DFT results

* CaCN2 (space group R-3m), (11-20) surface, 5.6 Å film: r2SCAN surface energy 0.8 J/m²
* omega-phase titanium: LDA N(E) within ~0.2 eV of EF 0.974 states/eV per atom, average Fermi velocity 2.425 10⁵ m/s
* (0 1 0)-oriented hafnium silicate surface (space group #65), t_film = 9.8 Å: PET-OMAD-S (machine-learned potential) surface energy 1.6 J/m²
* In3AgAu7Ni5 (space group #38), Al at the In position (Al_In) (next to 10 Au and 2 Ni), 1-in-6 replacement: r2SCAN (remark: doubtful: it includes the strain energy of another functional's geometry) energy of substitution -0.5 eV
* Pt (space group Fm-3m), (001) surface, 9.9 Å film: PBE surface energy 1.8 J/m² [experimental value: Pt (Fm-3m): mean surface energy = 2.49 J/m² (by extrapolating the liquid's surface tension to 0 K)]
* Re2Nb3Sc (space group #8), Zr at the Sc position (Zr_Sc), 1-in-6 replacement: PBE energy of substitution -0.2 eV
* ScCu2InO4 (space group C2/m), N substituting for O (site 1 of 2), under -0.75% of biaxial strain in the (001) plane (on the ordered crystal's own axes), 1 in 16: PBE cell spin magnetic moment 1 μ_B, maximum local spin moment 0.206 μ_B
* (0 0 1)-oriented YbSi surface (space group #63), t_film = 5.8 Å: r2SCAN (remark: doubtful: two programs disagree under PBEsol) surface energy 1.1 J/m²
* orthorhombic palladium monogermanide, Al at the Ge position (Al_Ge), 1-in-16 replacement: PBEsol N(E) within ~0.4 eV of EF 0.272 states/eV per atom
* NbZr2CN2 (space group #44): PBEsol enthalpy of formation -1.5 eV per atom
* cerussite (lead carbonate) (space group #62): PBEsol mean atomic volume 13 Å^3/atom [experimental value: volume = 13.54 Å³/atom (diffraction)]
* ordered Zr0.5Hf0.5O2 (space group #119), neutral vacancy on the Hf sublattice (V_Hf), cell size N_atoms = 30: PBEsol average nearest-neighbor outward relaxation at the defect site 0.197 Å, greatest distance moved by any host atom 0.228 Å